Task: estimate the rVV10 result for GaGe2SbTe5 [P3m1].
Answer: formation enthalpy -0.11 eV per atom

Task: estimate the PBE+D3(BJ) result for palladium disulfide [#194].
Answer: formation enthalpy 0.01 eV per atom
Experimentally, PdS2 (Pbca) has a formation enthalpy of -81 kJ/mol (298 K, thermochemical tables).

Task: estimate the r2SCAN meta-GGA result for Ru2MoSi6 [#139].
Answer: formation enthalpy -0.29 eV per atom

Q: What does DFT (PBE) give for Co21In2Ge6 [#225]?
A: The formation enthalpy is 0.15 eV per atom.

Q: What does SCAN give for HfCoNiSi2 [#67] (remark: doubtful: it includes the strain energy of another functional's geometry)?
A: The formation enthalpy is -0.74 eV per atom.

Task: estimate the DFT (PBE) result for SbAlPAs [#160].
Answer: formation enthalpy -0.10 eV per atom

Q: What does r2SCAN meta-GGA give for Ta2WMoSe8 [#156] (remark: doubtful: it includes the strain energy of another functional's geometry)?
A: The formation enthalpy is -0.77 eV per atom.

Task: estimate the DFT (PBEsol) result for Ta3MoSe6 [#146].
Answer: formation enthalpy -0.54 eV per atom

Task: estimate the r2SCAN meta-GGA result for L12 NbRh3.
Answer: formation enthalpy -0.57 eV per atom

Q: What does PET-OMAD-S (machine-learned potential) give for YSc2N3 [#164]?
A: The formation enthalpy is -1.98 eV per atom.

Q: What does PBEsol+D3 give for InAl5N6 [#157]?
A: The formation enthalpy is -1.43 eV per atom.

Q: What does PET-MAD-S 1.6 (machine-learned potential) give for Cu2InGaS4 [#82]?
A: The formation enthalpy is -0.70 eV per atom.

Q: What does r2SCAN meta-GGA give for Sr2HfSnO6 [#124]?
A: The formation enthalpy is -3.14 eV per atom.

Task: estimate the SevenNet-l3i5 (machine-learned potential) result for CsInCl4 [#166].
Answer: formation enthalpy -1.31 eV per atom

Q: What does MS2 give for RuWCN [Pmm2] (remark: doubtful: it includes the strain energy of another functional's geometry)?
A: The formation enthalpy is 0.34 eV per atom.

Q: What does DFT (PBEsol) give for ordered In0.5Ga0.5P [#156]?
A: The formation enthalpy is -0.27 eV per atom.

Q: What does PET-MAD-S 1.6 (machine-learned potential) give for ScAgC2 [#129]?
A: The formation enthalpy is 0.11 eV per atom.

Q: What does r2SCAN meta-GGA give for Ge4InBi3Te10 [#6] (remark: doubtful)?
A: The formation enthalpy is -0.13 eV per atom.

Task: estimate the PET-MAD-S 1.6 (machine-learned potential) result for NbW2SiGe5 [#8].
Answer: formation enthalpy -0.05 eV per atom

Q: What does PET-OMat-S+D3(BJ) (machine-learned potential) give for ordered GaP0.5As0.5 [#156] (P3m1 order with 17% unlike pairs)?
A: The formation enthalpy is -0.34 eV per atom.

Task: estimate the MACE-MPA-0 (machine-learned potential) result for CrMnTe2 [#51] (started as Pmc21) (remark: doubtful: it relaxed to a cell whose proportions differ from the given one's by over 8%).
Answer: formation enthalpy -0.10 eV per atom

Task: estimate the SevenNet-0 (machine-learned potential) result for K3TaNb2O9 [Cm].
Answer: formation enthalpy -2.55 eV per atom

Task: estimate the DFT (PBE) result for PtCdS2 [P4/mmm].
Answer: formation enthalpy -0.16 eV per atom

Q: What does MS2 give for ZrW3O8 [#1] (remark: doubtful: it includes the strain energy of another functional's geometry)?
A: The formation enthalpy is -2.08 eV per atom.